## HfTi2Si3C6 (space group #157), neutral antisite Hf on the Ti sublattice, 36 atoms per supercell
PBE results
calculated largest energy gap near the Fermi level: 1.099 eV
calculated E_LUMO − E_HOMO: 1.099 eV

## BNbO4 (space group #141), (110)-oriented surface, 6.7 Å thick layer
PBE results
γ_surf: 1.2 J m⁻²

## Sn4SO3, two-dimensional crystal
PBEsol results
remark: doubtful: the cell and its end members may not have kept one structure
ΔE_mix vs. isostructural 2D SnO and 2D SnS: 107.4 meV/atom

## CoAgAl2 (space group #123), neutral antisite Co on the Ag sublattice, 32 atoms per supercell
r2SCAN results
density of states within about 0.4 eV of the Fermi energy: 0.295 states/eV per atom
spin polarization ratio near the Fermi energy: 10.41 %
net spin magnetization integrated over the cell: 5.922 Bohr magnetons
max. atomic spin moment ms: 1.320 Bohr magnetons

## AlGa3N4 (space group #8), (010)-oriented surface, 8.0 Å thick layer
PET-MAD-S 1.6 (machine-learned potential) results
γ_surf: 2.1 J m⁻²

## W4SeTe7 (space group Pm), sheet, 2 layers
PBE+D3(BJ) results
cleavage energy: 0.6 J m⁻²

## WGeSi (space group I4mm), Hf substituting for W, 1 in 9
r2SCAN results
density of states within about 0.4 eV of the Fermi energy: 0.215 states/eV per atom

## B20 cobalt monosilicide (space group #198), (001)-oriented surface, 13.2 Å thick layer
LAK results
E_vac − EF: 4.5 eV
measured: CoSi (P213): work function 4.87 eV (polycrystal)

## Ti2Pt2GeSi (space group #160), vanadium incorporated on the Ti sublattice (10-fold site), biaxial ε∥ = -0.8% in (0001) ({111} in cubic indices), 1/8 substitution
PBE results
cell length a: 4.168 Å
lattice parameter c: 20.69 Å
average distance from the dopant site to its 10 nearest neighbors: 2.798 Å
volume change per atom: -0.214 %

## MgCd2PAs (space group P3m1)
PBEsol results
lowest zone-center optical phonon frequency (negative if imaginary): 72.65 cm-1

## rutile-type zirconium(IV) oxide, (100)-oriented surface, 4.9 Å thick layer
HSE06@PBE results
calculated minimum direct band gap: 6.119 eV
measured: bulk ZrO2 (monoclinic, P21/c): smallest direct gap 5.3 eV (electron energy loss spectroscopy)

## PbSO3 (space group P21/m)
optB88-vdW results
V/N: 15 Å³ per atom
measured: volume 14.77 Å³/atom (diffraction)

## fluorite-type platinum dialuminide (space group #225)
PBEsol results
formation energy: -0.9 eV atom⁻¹
measured: formation enthalpy -252 kJ/mol (quoted from the de Boer and Pretorius compilations)

## PdSeS (space group P21/c), (010) surface, 8.6 Å film
PBEsol results
E_vac − EF: 4.8 eV

## bcc elemental iron, (111)-oriented surface, 14.6 Å thick layer
PBEsol results
γ_surf: 3.2 J m⁻²
measured: Fe (Im-3m): mean surface energy 2.1 J/m² (generally measured just below the melting point)

## SnGeTe2 (space group Cm), (010) surface, 8.6 Å film
revPBE results
electron affinity: 3.8 eV

## K2NaCl3 (space group #164), (11-20)-oriented surface, 4.3 Å thick layer
HSE06@PBE results
calculated minimum direct band gap: 5.785 eV

## SnGe2Se3 (space group #8), (010)-oriented surface, 6.0 Å thick layer
LDA results
remark: doubtful: it includes the strain energy of another functional's geometry
γ_surf: 0.5 J m⁻²

## Mg2Cd3HgTe6 (space group #5)
PBE+D3 results
orientationally averaged effective hole mass (harmonic average): 0.227 mₑ
MgHg2Te3–MgCd2Te3 mixing energy (I-4m2 endmembers as reference): -0.241 meV/atom

## Al5PAs4 (space group #160), (11-20)-oriented surface, 6.0 Å thick layer
PBE+D3 results
electron affinity: 5.0 eV

## ReRh, slab model of the (110) surface, t_film ≈ 10 Å, surface ∥ parent {100}_cubic
PBE results
E_vac − EF: 4.9 eV

## OsFe3B4 (space group #6)
PBEsol results
calculated electronic band gap: 0.0 eV

## GaAlAsBi (space group #160), (11-20)-oriented surface, 10.5 Å thick layer
LDA results
γ_surf: 0.5 J m⁻²

## HfWO4 (space group #65)
PBEsol results
density of states within about 0.4 eV of the Fermi energy: 0.624 states/eV per atom

## TiNbRu2 (space group #123), Mn incorporated on the Ru sublattice, 1 out of 16
MACE-MPA-0 (machine-learned potential) results
energy of substitution: 0.0 eV

## Hg2SeTe (space group R3m), (11-20) surface, 9.1 Å film
r²SCAN+rVV10 results
remark: doubtful: it includes the strain energy of another functional's geometry
γ_surf: 0.2 J m⁻²

## orthorhombic sodium borofluoride, (001)-oriented surface, 10.4 Å thick layer
PBE results
γ_surf: 0.1 J m⁻²

## PbFBr (space group P4/nmm), (100) surface, 4.1 Å film
PBEsol results
electron affinity: 3.4 eV

## zincblende magnesium selenide, (110)-oriented surface, 10.5 Å thick layer
vdW-DF results
electron affinity: 3.3 eV

## YLuO3 (space group #156), Zr incorporated on the Y sublattice, 1 out of 6
PET-OMat-S+D3(BJ) (machine-learned potential) results
energy of substitution: 1.3 eV

## As2Sb2SeTe5 (space group #8)
HSE06@PBE results
calculated largest energy gap near the Fermi level: 0.635 eV
calculated E_LUMO − E_HOMO: 0.635 eV

## GaSb (gallium(III) antimonide), (110)-oriented surface, 6.6 Å thick layer
PW91 results
remark: doubtful: it includes the strain energy of another functional's geometry
γ_surf: 0.5 J m⁻²